Computed values

compound & symmetry & system & measured & method & remark & theoretical smallest direct gap [eV] \\
\hline
ScYN$_2$ & P3m1 & - & - & M06 & - & 2.383 \\
Sr2GeO4 & Ama2 & -2% biaxial strain in the (010) plane & - & DFT (r2SCAN) & - & 3.914 \\
GeSi$_3$ & Pmmn & - & - & hybrid DFT (HSE06) & - & 1.295 \\
Mg$_4$SSe$_2$Te & P$\bar{4}$m2 & +0.8% uniaxial strain along [110] & - & r2SCAN0 & - & 3.980 \\
NaAgCdGeSe4 & I-4 & +0.5% uniaxial strain along [100] & - & GW (G0W0@HSE06) & - & 2.222 \\
Zn$_5$S$_3$SeTe & R3m & +3% biaxial strain in the (10-10) plane & - & DFT (r2SCAN) & - & 0.317 \\
AsOF & P$\bar{1}$ & - & - & DD-RSH-CAM & - & 6.608 \\
P2OS2 & Cmc21 & on the lattice of As2OS2 & - & DFT (LDA) & - & 0.746 \\
Cd$_3$PBr$_2$Cl & Pm & - & - & sX-LDA & - & 1.658 \\
CdBeSe$_2$ & P$\bar{4}$m2 & on the lattice of BeZnSe2 & - & hybrid DFT (HSE06) & - & 3.053 \\
Mg6S5Se & P-3m1 & - & - & TASK & - & 5.102 \\
Ta2O5 & Cmmm & - & Ta2O5 (Amm2): band gap = 4.0 eV (powder, diffuse reflectance) & DSH & - & 5.227 \\
Ba3Lu4O9 & R3 & +2.4% biaxial strain in the (10-10) plane & unstrained Ba3Lu4O9 (R3): band gap = 5.64 eV (powder, diffuse reflectance) & hybrid DFT (HSE06) & - & 4.858 \\
HgAgNaGeSSe$_3$ & P1 & +1% biaxial strain in the (010) plane & - & DFT (PBEsol) & - & 0.355 \\
NaAlSe2 & C2/c & +1.6% biaxial strain in the (001) plane & - & DFT (PBEsol) & - & 2.493 \\
BiInSb$_2$Se$_2$Te$_4$ & Pm & - & - & BEEF-vdW & - & 0.573 \\
ScCsSe$_2$ & R3m & - & - & hybrid DFT (HSE06) & - & 2.797 \\
CdMg$_5$O$_6$ & P4/mmm & on the lattice of Mg5ZnO6 & - & revTPSS & - & 3.608 \\
tetragonal TiSrO$_3$ & - & - & band gap = 3.26 eV (perovskite, single crystal, 3 K, optical absorption) & r2SCAN+D3(BJ) & - & 2.311 \\
AlLuLi$_2$O$_4$ & I$\bar{4}$2m & - & - & DFT (LDA) & - & 5.052 \\
black P & Cmce & - & band gap = 0.3 eV (A17) & SCAN+rVV10 & doubtful: the gap is so narrow that the bands may be crossed or inverted & 0.119 \\
PbHgS$_2$ & Cm & - & - & DD-RSH-CAM & - & 2.163 \\
hexagonal WSi$_2$ & P6$_2$22 & +1.6% uniaxial strain along [11-20] & - & hybrid DFT (HSE06) & - & 1.058 \\
CdPO$_2$Cl & P2$_1$/m & - & - & PBE0 & - & 4.077 \\
Ba2Zn2Sb2O & P63/mmc & on the lattice of Sr2Zn2Sb2O & - & HSE12s & - & 1.571 \\
BiCdNa & F$\bar{4}$3m & - & - & LC-ωPBE & - & 2.956 \\
TiHf$_2$GeO$_8$ & Cmm2 & - & - & DFT (PBEsol) & - & 2.126 \\
Au$_4$Rb$_6$BrCl & I4/mmm & - & - & DD-RSH-CAM & - & 2.019 \\
Te$_2$Se & R3m & -2% biaxial strain in the (0001) plane & - & HSE06+D3(BJ) & - & 1.060 \\
Zn$_3$HgMg$_2$Se$_6$ & P3m1 & - & - & r2SCAN-L & - & 0.794 \\
AgYOS & R$\bar{3}$m & - & - & DSH+SOC & - & 2.623 \\
chalcopyrite GaCuSe$_2$ & - & - & band gap = 1.67 eV (chalcopyrite, direct) & DD-RSH-CAM & - & 1.777 \\